Calculated properties

NaLiSn2Cl6 in R3
functional: r2SCAN
volume: 28.1 Å³/atom

InCsSiF6 in No. 216
functional: G0W0 with the Bethe-Salpeter equation (from r2SCAN)
remark: estimated for the indirect exciton, with the direct one at 7.01 eV
computed optical gap by G0W0 and the Bethe-Salpeter equation: 6.80 eV

AsTe4I in No. 156
functional: HSE06
computed least direct gap: 0.94 eV

TiNb2B2 in P4/mbm
functional: PBE
density: 6.87 g/cm³
energy above competing phases: -10 meV/atom
cohesive energy: 7.03 eV/atom
states at Fermi level: 0.67 per eV per atom

PtZnS2 in No. 131
functional: HSE06
computed least direct gap: 2.60 eV
computed band gap with spin-orbit coupling: 1.80 eV

Ag3IrC6N6 in No. 229
functional: r2SCAN
volume: 34.7 Å³/atom

ZnCuLa2 in No. 225
functional: PBEsol
formation energy: -0.15 eV/atom

L12 ScGa3 in Pm-3m
functional: linear response in PBEsol
electron-phonon coupling λ: 0.53
experiment: electron–phonon coupling constant 0.45 (by McMillan's formula, inverted McMillan formula from Tc and the Debye temperature)

Ga2BaO3S in No. 44
functional: r2SCAN
electronic permittivity: 3.77
lowest optical vibration at Γ: 68 cm⁻¹
highest vibration at Γ, with the longitudinal shift: 809 cm⁻¹
mean frequency of the polar vibrations: 106 cm⁻¹

Zn2ScGe in No. 123
functional: r2SCAN with the coupling to phonons
Sommerfeld coefficient γ in r2SCAN: 3.23 mJ/(mol K²)

PbCs2GeBr6 in No. 225
functional: r2SCAN+rVV10
density: 4.64 g/cm³
cohesive energy: 3.10 eV/atom

Ga2CaSiO6 in No. 14
functional: r2SCAN
net magnetic moment: 0.00 μB/atom

Ca3UO6 in P21/c
functional: r2SCAN
bulk modulus: 113 GPa

CaCu2Ge2 in I4/mmm
functional: r2SCAN, for the best-conducting or the mean polarisation
remark: above a zero of ε1 at 1.95 eV that is too damped to count
energy of the lowest plasmon for the best-conducting or the mean polarisation: 15.23 eV

BaBr2F in C2/c
functional: r2SCAN+rVV10
net magnetic moment: 0.00 μB/atom

Zn4Sb2O9 in No. 165
functional: r2SCAN
net magnetic moment: 0.00 μB/atom